First-principles data

In the lab, VHoO4 (I41/amd) shows a C33 of 310.5 GPa, a C44 of 48.5 GPa and a C66 of 16.07 GPa. We ran r²SCAN0 on VHoO$_{4}$ in I4$_{1}$/amd, #141 and found that its elastic constant C$_{33}$ is 355 GPa, its elastic constant C$_{44}$ is 54.7 GPa and its elastic constant C$_{66}$ is 20.3 GPa.

We ran rev-vdW-DF2 on Ni$_{2}$Ti$_{4}$O in Fd-3m, #227 and found that its elastic constant C$_{33}$ is 267 GPa, its elastic constant C$_{44}$ is 67.0 GPa and its elastic constant C$_{66}$ is 67.0 GPa.

As measured, VTbO4 (I41/amd) has a C66 of 13.1 GPa. When zircon-type VTbO$_{4}$ is calculated with MS2, the elastic constant C$_{33}$ is 318 GPa, the elastic constant C$_{44}$ is 45.7 GPa and the elastic constant C$_{66}$ is 17.1 GPa.

We ran optB86b-vdW on AlTi$_{2}$C MAX phase and found that its elastic constant C$_{33}$ is 278 GPa, its elastic constant C$_{44}$ is 113 GPa and its elastic constant C$_{66}$ is 123 GPa.

We ran DFT (PBEsol) on hexagonal NiS and found that its elastic constant C$_{33}$ is 246 GPa, its elastic constant C$_{44}$ is 11.7 GPa and its elastic constant C$_{66}$ is 24.8 GPa.

When kieserite-type FeSO$_{4}$·H$_{2}$O is calculated with DFT (r2SCAN), the elastic constant C$_{33}$ is 68.7 GPa, the elastic constant C$_{44}$ is 23.9 GPa and the elastic constant C$_{66}$ is 29.6 GPa.

In experiments on CoSi (P213), the C44 is 115.9 GPa (single crystal, 300 K). When B20 CoSi in P2$_{1}$3, #198 is calculated with AM05, the elastic constant C$_{33}$ is 423 GPa, the elastic constant C$_{44}$ is 134 GPa and the elastic constant C$_{66}$ is 134 GPa.

When Cr2AlC MAX phase in P63/mmc is calculated with DFT-LDA, the elastic constant C$_{33}$ is 401 GPa, the elastic constant C$_{44}$ is 155 GPa and the elastic constant C$_{66}$ is 159 GPa.

In the lab, AlAs (F-43m) shows a C44 of 57.2 GPa (zinc blende, 300 K). When zinc-blende AlAs is calculated with HSE06+D3, the elastic constant C$_{33}$ is 122 GPa, the elastic constant C$_{44}$ is 59.1 GPa and the elastic constant C$_{66}$ is 59.1 GPa.

We ran r²SCANh on Ru$_{4}$PrP$_{12}$ in Im-3, #204 and found that its elastic constant C$_{33}$ is 329 GPa, its elastic constant C$_{44}$ is 119 GPa and its elastic constant C$_{66}$ is 119 GPa.

We ran rVV10 on natalyite (VNaSi$_{2}$O$_{6}$) and found that its elastic constant C$_{33}$ is 260 GPa, its elastic constant C$_{44}$ is 59.7 GPa and its elastic constant C$_{66}$ is 91.1 GPa.

We ran B3LYP on rhombohedral perovskite AlPrO$_{3}$ and found that its elastic constant C$_{33}$ is 408 GPa, its elastic constant C$_{44}$ is 117 GPa and its elastic constant C$_{66}$ is 118 GPa.